{"formula": "Sr6SnGeO2", "sg": "Fm-3m", "xc": "r2SCAN0", "calculated bandgap [eV]": 0.95}
{"formula": "SnPtO4", "sg": "I41md", "xc": "DD-r2SCANH", "calculated bandgap [eV]": 2.83}
{"formula": "PtAu4", "sg": "I4/m", "xc": "HSE06 hybrid DFT", "calculated bandgap [eV]": 0.00}
{"formula": "uzonite (As4S5)", "xc": "r2SCAN+D3(BJ)", "calculated bandgap [eV]": 1.99}
{"formula": "La2SH4", "sg": "R-3m", "xc": "DFT (PBEsol)", "calculated bandgap [eV]": 1.78}
{"formula": "Rb2CaMgBi2", "sg": "P-4m2", "xc": "SOGGA", "calculated bandgap [eV]": 0.57}
{"formula": "In2ZnGeN4", "sg": "Pm", "xc": "HISS", "calculated bandgap [eV]": 1.86}
{"formula": "Sn5Ge4Si", "sg": "R3m", "xc": "rSCAN", "calculated bandgap [eV]": 0.00}
{"formula": "LiNa2CuO2", "sg": "I4/mmm", "xc": "r2SCAN meta-GGA", "calculated bandgap [eV]": 2.11}
{"formula": "Al5PSb4", "sg": "R3m", "xc": "HSE06 hybrid DFT", "calculated bandgap [eV]": 0.92}
{"formula": "InGa3AlAs5", "sg": "R3m", "xc": "DFT (PBEsol)", "remark": "doubtful: the gap is so narrow that the bands may be crossed or inverted", "calculated bandgap [eV]": 0.05}
{"formula": "BeZn2SeTeS", "sg": "Cm", "xc": "HSE06 hybrid DFT", "calculated bandgap [eV]": 2.39}
{"formula": "Cd3PBrI2", "sg": "Pm", "case": "-0.75% uniaxial strain along [010]", "xc": "HSE06 hybrid DFT", "calculated bandgap [eV]": 2.10}
{"formula": "RbScO2", "sg": "I-42d", "case": "using the RbAlO2 cell parameters", "xc": "WC", "calculated bandgap [eV]": 4.30}
{"formula": "Sc2PBi", "sg": "P6_3/mmc", "case": "+1% isotropic strain within the (11-20) plane", "xc": "HSE06 hybrid DFT", "calculated bandgap [eV]": 0.00}
{"formula": "In2Se5", "sg": "I4/m", "xc": "DD-r2SCANH", "calculated bandgap [eV]": 2.10}
{"formula": "Ca6PtAg", "sg": "Amm2", "case": "+2.25% [010] uniaxial strain, lateral dimensions fixed", "xc": "HSE06 hybrid DFT", "calculated bandgap [eV]": 0.00}
{"formula": "In3AlSbAs3", "sg": "Pmm2", "case": "using the In3AlSbP3 cell parameters", "xc": "evGW@r2SCAN", "calculated bandgap [eV]": 1.23}
{"formula": "SO3", "sg": "P2_1/c", "case": "+2.25% (001) biaxial strain, out-of-plane dimension fixed", "xc": "DD-RSH-CAM", "calculated bandgap [eV]": 10.92}
{"formula": "Fe2NiPb", "sg": "F-43m", "xc": "PBEsol+SOC", "calculated bandgap [eV]": 0.00}
{"formula": "Zn4HgSeTe4", "sg": "I-4", "xc": "MS0", "calculated bandgap [eV]": 0.93}
{"formula": "B2NP", "sg": "P-4m2", "case": "-3% isotropic strain within the (110) plane", "xc": "PBEsol+D3(BJ)", "calculated bandgap [eV]": 0.83}
{"formula": "TiRuAl2", "sg": "F-43m", "xc": "SCAN", "calculated bandgap [eV]": 0.49}
{"formula": "LaFe2Ge2", "sg": "I4/mmm", "case": "+1.6% uniaxial strain along [100], other dimensions held", "xc": "HSE06 hybrid DFT", "calculated bandgap [eV]": 0.00, "observed": "unstrained LaFe2Ge2 (I4/mmm): band gap = 0 eV (a metal, no gap)"}
{"formula": "HfNb3S6", "sg": "R-3", "xc": "HSE06 hybrid DFT", "calculated bandgap [eV]": 1.12}
{"formula": "BaAgCu", "sg": "P-6m2", "xc": "HSE06 hybrid DFT", "calculated bandgap [eV]": 0.00}
{"formula": "CuAu-ordered InGaP2", "sg": "P-4m2", "case": "+1% uniaxial strain along [001], other dimensions held", "xc": "rVV10", "calculated bandgap [eV]": 0.44, "observed": "unstrained InGaP2 (phase not stated): band gap = 1.8 eV"}
{"formula": "Ti2Ta4N3", "sg": "Cm", "xc": "HSE06 hybrid DFT", "calculated bandgap [eV]": 0.00}
{"formula": "RbCd2BO3BrCl", "sg": "R3", "xc": "DFT-LDA", "calculated bandgap [eV]": 2.36}
{"formula": "Zr2GaC", "sg": "C2/m", "xc": "LAK", "calculated bandgap [eV]": 0.00}
{"formula": "rutile-type RuO2", "xc": "r2SCAN+D3(BJ)-ATM", "calculated bandgap [eV]": 0.00, "observed": "band gap = 0 eV (a metal, no gap)"}
{"formula": "BNbO4", "sg": "I-4", "xc": "HSEsol", "calculated bandgap [eV]": 6.23}